ordered Ge0.5Si0.5C (space group P3m1) | DFT-r2SCAN | mean density of states in a window of roughly ±0.4 eV centred on E_F 0.148 states/eV per atom
Ti2N2Te (space group P-3m1) | MACE-MPA-0 (machine-learned potential) | second-order elastic constant C44 48.48 GPa | polycrystalline Poisson's ratio ν (Hill average) 0.338 | aggregate compressional wave velocity V_P 5.113 km s⁻¹ | v_t (polycrystal) 2.528 km s⁻¹ | Debye temperature derived from elastic moduli 346.9 K
sellaite (MgF2), +3% (110) biaxial strain, out-of-plane dimension fixed | DFT-HSE06 | calculated minimum direct band gap 9.025 eV; vs experiment: unstrained MgF2 (P42/mnm): band gap 12.4 eV (reflectance)
Cr3Se4 (space group R-3) | DFT (LDA) (remark: doubtful: the average over energy may be far from the value at the Fermi level itself, and can even change the other way) | mean density of states in a window of roughly ±0.4 eV centred on E_F 0.772 states/eV per atom
MgInGaTe4 (space group I-4) | MACE-MPA-0 (machine-learned potential) | heat of formation -0.52 eV per atom
CuNb2Sb3 (space group P-4m2) | HSE12 | second-order elastic constant C33 260.3 GPa | second-order elastic constant C44 92.42 GPa | polycrystalline Poisson's ratio ν (Hill average) 0.243 | aggregate compressional wave velocity V_P 5.349 km s⁻¹ | v_t (polycrystal) 3.116 km s⁻¹ | Debye temperature derived from elastic moduli 382.5 K
VNi (space group Pmma) | r2SCAN+rVV10 | heat of formation -0.18 eV per atom
La2Zr2SiO9 (space group C2/m) | evGW@r2SCAN | calculated minimum direct band gap 6.795 eV
Cr3Co (space group Pm-3n) | DFT-PBEsol | bulk modulus 275 GPa
C6H6IP (space group P21/m), at 2 GPa | r2SCAN+D3(BJ)-ATM | harmonic mean of the directional hole effective masses 1.670 m₀
YSO (space group Cm) | DFT-PBEsol | cell volume per atom 17.9 Å³ per atom
TiFePt2 (space group I4/mmm) | r2SCAN-L | heat of formation -0.68 eV per atom